Simulation summary

PET-OMat-S (machine-learned potential) gives Cd2MgTe3 in I-4m2 an atomic volume of 35.7 Å³/atom.
PET-OMat-S (machine-learned potential) gives MgCdSe2 (magnesium cadmium selenide) in #156 (ε_biax = +1.5% in the (11-20) plane) an atomic volume of 28.8 Å³/atom.
SevenNet-0 (machine-learned potential) gives NaCo5O3F5 in #8 (remark: not the ground state) an atomic volume of 12.2 Å³/atom.
As measured, NiFe (P4/mmm) has a volume of 11.49 Å³/atom (diffraction). MACE-MPA-0 (machine-learned potential) predicts that the Ni-Fe compound NiFe in #166 has an atomic volume of 11.4 Å³/atom.
EAM (force field) predicts that the W-Pt compound WPt in #51 (ε_biax = -3% in the (100) plane) has an atomic volume of 16.2 Å³/atom.
PBEsol gives SrAl2ZrO6 (strontium aluminum zirconium oxide) in #123 an atomic volume of 10.0 Å³/atom.
PBEsol gives Co4GeSi3 in #146 (ε_biax = -2.4% in the (10-10) plane) an atomic volume of 10.7 Å³/atom.
In experiments on CsCdBr3 (Pm-3m), the volume is 30.28 Å³/atom (diffraction). PBE gives cubic perovskite cesium cadmium bromide an atomic volume of 35.5 Å³/atom.
PBEsol gives Ga2Al3BN6 in #8 an atomic volume of 9.9 Å³/atom.
PBE+D3 predicts that Ga4PBi2Sb in #121 (under an applied pressure of 2 GPa) has an atomic volume of 27.3 Å³/atom.
AM05 predicts that HfTi2NbN4 (hafnium titanium niobium nitride) in #10 has an atomic volume of 10.2 Å³/atom.
PET-OMAD-S (machine-learned potential) predicts that In4P3As in #8 (ε_biax = +1% in the (010) plane) has an atomic volume of 26.4 Å³/atom.
Experimentally, unstrained KTaO3 (Pm-3m) has a volume of 12.69 Å³/atom (298 K, diffraction). PBEsol gives cubic potassium tantalate (ε_biax = -2.4% in the (001) plane) an atomic volume of 12.2 Å³/atom.
PBE gives TaNbN2 (tantalum niobium nitride) in #25 an atomic volume of 11.0 Å³/atom.
PET-OMAD-S+D3(BJ) (machine-learned potential) gives InGa2AlAs4 (indium gallium aluminum arsenide) in #115 an atomic volume of 23.4 Å³/atom.
In experiments on unstrained Re3B (Cmcm), the volume is 12.21 Å³/atom (diffraction). PET-OMat-S (machine-learned potential) predicts that Re3B (rhenium boride) in #63 (+1% strain applied along the [010] axis) has an atomic volume of 12.6 Å³/atom.
MACE-MPA-0 (machine-learned potential) gives InGaAs2 in P3m1 an atomic volume of 26.8 Å³/atom.
In the lab, AuCu3 (Pm-3m) shows a volume of 13.08 Å³/atom (diffraction). MACE-MPA-0 (machine-learned potential) predicts that the Au-Cu compound AuCu3 in #187 has an atomic volume of 14.0 Å³/atom.
Experiment gives Fe3Si (Fm-3m) a volume of 11.34 Å³/atom (diffraction). PET-OMat-S (machine-learned potential) gives gupeiite (triiron silicide) an atomic volume of 10.9 Å³/atom.
PBE gives Mg2SO in #123 (ε_biax = +1% in the (001) plane) an atomic volume of 14.3 Å³/atom.
PBE+D3(BJ) gives InBNP in #8 an atomic volume of 16.1 Å³/atom.
MACE-MPA-0 (machine-learned potential) gives the Ni-Cu-Sn compound Ni3Cu3Sn2 in #166 an atomic volume of 13.6 Å³/atom.
When unstrained La2O3 (Ia-3) is measured, the volume is 18.62 Å³/atom (diffraction). PBE+D3(BJ) predicts that hexagonal lanthanum oxide in #164 (ε_biax = -1.5% in the (0001) plane) has an atomic volume of 16.2 Å³/atom.
PBEsol gives Sr3NiIrO6 (strontium nickel iridium oxide) in #167 an atomic volume of 13.2 Å³/atom.